Simulation summary

formula	space group	system	method	remark	result	observed
Ir2CuZn	P4mm	-	r2SCAN+rVV10	-	bulk modulus 222 GPa	-
Rb2NbSeCl5	I4mm	-	r2SCAN+D3(BJ)	-	static dielectric constant 7.6	-
TaRu3	P63/mmc	-	MS-PBEl	-	theoretical band gap 0.00 eV	-
monoclinic wolframite-type copper(II) tungstate	-	+2% biaxial strain in the (010) plane	r²SCAN	not the ground state	largest spin moment on one atom 0.705 μB; energy relative to the unstrained cell 5.555 meV/atom	unstrained CuWO4 (P-1): ordered moment 0.67 μB (for Cu)
BiSbSTeSe	Cm	+2% biaxial strain in the (100) plane	vdW-DF	-	energy relative to the unstrained cell 4.766 meV/atom; mean in-plane stress, positive in tension 1.083 GPa	-
Ta3PdZn2	P4/mmm	-	r2SCAN+D3(BJ)-ATM	-	volume 16.0 Å³ per atom	-
LaNi4Cu	F-43m	-	LDA	-	density of states within about 0.2 eV of the Fermi level 1.019 states/eV per atom	-
Ba2CuAl	R3m	-	PBEsol	-	lowest optical phonon at the zone centre (negative if imaginary) 53.92 cm⁻¹; resistivity from phonons at 300 K (in the basal plane) 60.51 μΩ cm; resistivity from phonons at 300 K (along c) 93.65 μΩ cm; electron-phonon coupling constant λ 0.273; electrons' mean free path at 300 K 7.055 nm	-
K3TlF4	Pm-3m	-	r2SCAN+D3(BJ)-ATM	-	volume 19.4 Å³ per atom	-
MgSr2Zn	Fm-3m	-	HISS	-	theoretical band gap 0.00 eV	-
AlBP2	Pmc21	-	WC	-	theoretical band gap 0.38 eV	-
Ta5Nb3AlGaGe2	P1	-	r²SCAN	-	mean distance from Nb to its 15 nearest neighbours 3.070 Å	-
Ba2SrPbPt2O6	Cm	-	r²SCAN	doubtful	electron effective mass 0.42 electron masses	-
Pb3ZnSTe2Se	Pm	-	HSE06	-	density 6.959 g/cm³; mean distance to the nearest neighbour 2.706 Å; lattice constant a 7.569 Å; lattice constant b 4.380 Å; lattice constant c 7.743 Å; β of the conventional cell 101.7 °	-
Ru2Cu3	I4/mmm	-	MACE-MPA-0 (machine-learned potential)	-	elastic constant C44 102.1 GPa; Poisson's ratio (Hill average) 0.355; longitudinal speed of sound in a polycrystal 5.026 km/s; transverse speed of sound in a polycrystal 2.383 km/s; elastic Debye temperature 341.7 K	-
Mg2YAg	F-43m	-	HSE06	-	bulk modulus 51 GPa	-
SrPt3Al2	P6/mmm	-	LDA	-	formation energy -1.05 eV per atom	-
Mg2Cd2ZnTe5	Imm2	-	PBEsol	-	bulk modulus 41 GPa	-
TaPd	P4/nmm	+3% biaxial strain in the (001) plane	optB88-vdW	-	lowest optical phonon at the zone centre (negative if imaginary) 116.8 cm⁻¹	-
Rb2NaLiTe2	P-4m2	-	PBEsol	-	density 3.697 g/cm³; mean distance to the nearest neighbour 3.238 Å; lattice constant a 5.031 Å; lattice constant c 8.095 Å; mean distance from the Rb site to its 9 nearest neighbours 3.721 Å	-
FeAs2O	Pmc21	-1.2% uniaxial strain along [100]	r2SCAN+D3(BJ)	-	lattice constant a 3.458 Å; lattice constant b 7.414 Å; lattice constant c 5.908 Å; density 4.860 g/cm³; mean distance to the nearest neighbour 2.019 Å; shortest distance from O to its first shell of neighbours 1.867 Å	-
Ca2FeN2	C2/m	-	PBEsol	not the ground state	volume 14.7 Å³ per atom	-
V2W	I4/mmm	-	PBEsol	-	phonon-limited resistivity at 300 K 13.1 μΩ cm	-
TiTaWPt	F-43m	-	SCAN+rVV10	-	volume 15.7 Å³ per atom	-